Simulation summary

Task: estimate the r2SCAN+rVV10 result for tetragonal HoOs$_{2}$Sn$_{2}$ (No. 139).
Answer: density of states N(E) averaged over approximately E$_{F}$ ± 0.2 eV 1.261 states/eV per atom, spin polarisation near the Fermi level -39.96 % and highest spin magnetic moment among all atomic sites 3.772 μB

Q: What does DFT-r2SCAN give for tetragonal CuMo (No. 123) (remark: without LO-TO splitting)?
A: The top zone-centre optical mode is 254 cm⁻¹.

Q: What does DFT-PBEsol give for hexagonal CdSiZn (No. 187)?
A: The density of states N(E) averaged over approximately E$_{F}$ ± 0.2 eV is 0.399 states/eV per atom.

Task: estimate the DFT-PBE result for monoclinic NiPtSi$_{4}$Zr$_{2}$ (No. 6).
Answer: lowest ω$_{opt}$(Γ) (< 0 if imaginary) 79.30 cm⁻¹

Q: What does DFT (LDA) give for tetragonal CoNiSi$_{2}$ (No. 123)?
A: The volume is 10 Å^3/atom.

Task: estimate the DFT-PBEsol result for RbLiTa2O6 (Pmm2) (remark: without LO-TO splitting).
Answer: top zone-centre optical mode 843 cm⁻¹

Task: estimate the PBE+D3(BJ) result for monoclinic InSe.
Answer: bulk modulus B 33 GPa
Experimentally, InSe (C2/m) has a bulk modulus of 44 GPa (equation-of-state fit).

Q: What does HSEsol give for a sheet of GeS (+2.4% uniaxial strain in its plane, at right angles to a shortest lattice vector)?
A: The theoretical electronic band gap is 1.8 eV.

Task: estimate the DFT (LDA) result for ScGe2SbS5 (P3m1).
Answer: m$_{h}$* (harmonic average over directions) 0.658 m₀

Task: estimate the DFT-r2SCAN result for rhombohedral Hf$_{2}$MgO$_{6}$Zn (No. 146) (biaxial ε$_{∥}$ = -2.4%, (0001) plane).
Answer: CBM effective mass 1.58 m₀

Task: estimate the DFT-r2SCAN result for ZnTlAlO4 (R3m).
Answer: CBM effective mass 0.26 m₀

Q: What does DFT-PBEsol give for monoclinic O$_{3}$SiZn (No. 12) (+3% uniaxial deformation along [010], cell otherwise fixed)?
A: The theoretical electronic band gap is 2.5 eV.

Task: estimate the SevenNet-0 (machine-learned potential) result for trigonal FLi$_{2}$ (No. 164).
Answer: volume 13 Å^3/atom

Q: What does PBE+rVV10L give for hexagonal MoSe$_{2}$Te$_{2}$W (No. 187) (+0.75% axial strain in the [1-100] direction)?
A: The theoretical smallest direct gap is 0.647 eV.

Q: What does r2SCAN+D3(BJ) give for orthorhombic B$_{2}$NSb (No. 38)?
A: The density of states N(E) averaged over approximately E$_{F}$ ± 0.4 eV is 0.339 states/eV per atom.

Q: What does PET-OMat-S (machine-learned potential) give for tetragonal CdCl$_{10}$Cs$_{6}$Zn (No. 121)?
A: The lowest ω$_{opt}$(Γ) (< 0 if imaginary) is 21.73 cm⁻¹.

Q: What does DFT (LDA) give for monoclinic Al$_{5}$GaP$_{6}$ (No. 8) (-2.4% uniaxial deformation along [010], cell otherwise fixed) (remark: doubtful)?
A: The CBM effective mass is 0.32 m₀.

Task: estimate the DFT-PBEsol result for orthorhombic C$_{7}$NbTa$_{6}$ (No. 71).
Answer: volume 11 Å^3/atom

Task: estimate the PBE+U result for tetragonal O$_{6}$Pb$_{2}$TiZr (No. 123) (remark: doubtful).
Answer: CBM effective mass 0.87 m₀

Task: estimate the DFT-PBEsol result for a free-standing 2D crystal of ordered In$_{0.5}$Ga$_{0.5}$Se (under an in-plane biaxial strain of +1%).
Answer: ionization potential (IP) 5.8 eV

Task: estimate the DFT-PBE result for Ni2GeSi (P21) (+1% biaxial strain in the (001) plane, other dimensions held).
Answer: theoretical electronic band gap 0.0 eV

Task: estimate the rev-vdW-DF2 result for alpha-SeSn (No. 62).
Answer: lowest ω$_{opt}$(Γ) (< 0 if imaginary) 28.40 cm⁻¹

Q: What does DFT-PBEsol give for tetragonal CoLa$_{2}$O$_{6}$Si (No. 123)?
A: The volume is 11 Å^3/atom.

Q: What does vdW-DF give for monoclinic Co$_{2}$GeNi$_{2}$Si$_{3}$ (No. 6)?
A: The volume is 13 Å^3/atom.

Q: What does DFT (LDA) give for trigonal OPtTe (No. 156) (remark: doubtful: it includes the strain energy of another functional's geometry)?
A: The formation energy is -0.4 eV atom⁻¹.

Q: What does DFT-PBE give for monoclinic ordered PtGe$_{0.25}$Si$_{0.75}$ (No. 6) (biaxial ε$_{∥}$ = +1%, (001) plane)?
A: The density of states N(E) averaged over approximately E$_{F}$ ± 0.2 eV is 0.251 states/eV per atom, the strain energy per atom is 2.281 meV per atom and the average in-plane stress (σ$_{xx}$ + σ$_{yy}$)/2 (tensile > 0) is 2.309 GPa.

Task: estimate the DFT-r2SCAN result for orthorhombic ordered Sc$_{0.75}$Al$_{0.25}$N (No. 65) (biaxial ε$_{∥}$ = +0.8%, (001) plane).
Answer: theoretical smallest direct gap 0.685 eV

Q: What does DFT-PBEsol give for tetragonal NbO$_{8}$Ti$_{2}$Y (No. 82)?
A: The ρ$_{calc}$ is 5.221 g/cm3, the mean nearest-neighbor separation is 1.895 Å, the unit cell dimension a is 4.939 Å, the c lattice constant is 10.57 Å and the average Ti-site bond length (4 nearest neighbors) is 1.848 Å.

Q: What does DFT-PBE give for monoclinic BeTe$_{4}$Zn$_{3}$ (No. 8) (+2% axial strain in the [001] direction)?
A: The largest Zn–ligand distance in the first coordination shell is 2.701 Å and the average Poisson strain is -0.491 %.

Task: estimate the GFN1-xTB (tight binding) result for SiGe (Imm2) (+1% biaxial strain in the (001) plane).
Answer: strain energy per atom 2.157 meV per atom and average in-plane stress (σ$_{xx}$ + σ$_{yy}$)/2 (tensile > 0) 1.474 GPa

Q: What does DFT-PBEsol give for TiSi2NbC4 (P3m1)?
A: The density of states N(E) averaged over approximately E$_{F}$ ± 0.2 eV is 0.314 states/eV per atom.

Q: What does PET-MAD-S 1.6 (machine-learned potential) give for Cu3SbSe4 (R3m) (at 1.5 GPa)?
A: The volume is 22 Å^3/atom.
Measurements on Cu3SbSe4 (I-42m) at ambient pressure find a volume of 22.59 Å³/atom (diffraction).